DFT results

r2SCAN meta-GGA predicts that Ta₅NbN₃ (space group Cm) (+1% (001) biaxial strain) has a longest N bond length in the first coordination shell of 2.187 Å and a strain perpendicular to the (001) plane of -0.776 %.
DFT (PBE) gives TaNbSb₂O₁₀ (space group Pm) (+1.5% (100) biaxial strain) a calculated smallest valence-to-conduction band gap at the same k-point of 1.352 eV.
rev-vdW-DF2 predicts that WMoS4 (space group P-6m2) has an elastic stiffness constant C33 of 52.69 GPa, an elastic stiffness constant C44 of 17.12 GPa and a ν (Hill average) of 0.212.
DFT (PBE) predicts that cubic CaF₂ has an atomic volume of 14 Å³/atom. When it is measured, the volume is 13.50 Å³/atom (100 K, diffraction).
DFT-LDA predicts that CuZr (space group Cm) (remark: doubtful: it includes the strain energy of another functional's geometry) has an energy relative to the CsCl-type phase of -38.30 meV atom⁻¹.
rev-vdW-DF2 gives WMoO6 (space group P21/m) (+1.5% biaxial strain in the (001) plane) an atomic volume of 13 Å³/atom.
r2SCAN meta-GGA predicts that Pb₂ZrHfO₆ (space group Pmm2) (remark: doubtful) has a harmonic average of the effective mass of holes over crystal directions of 0.606 m_e.
TPSS predicts that V₂WTiO₈ (space group Pm) has a net spin moment of 0.3 Bohr magnetons per atom.
DFT (PBEsol) gives Hf₂N₂O (space group Cm) an atomic volume of 12 Å³/atom.
GFN1-xTB (tight binding) gives BN (space group Fmm2) (+2% uniaxial strain parallel to [010]) a lowest zone-centre optic mode frequency (negative when imaginary) of 636.3 cm^-1.
PET-OMAD-S (machine-learned potential) predicts that Ni₄B₃ (space group C2/c) (-3% (100) biaxial strain) has an atomic volume of 8 Å³/atom. Experimentally, unstrained Ni4B3 (C2/c) has a volume of 8.52 Å³/atom (diffraction).
r2SCAN meta-GGA predicts that Ag₂Ni₃VO₈ (space group Cc) has a maximum local spin moment of 1.630 μ_B.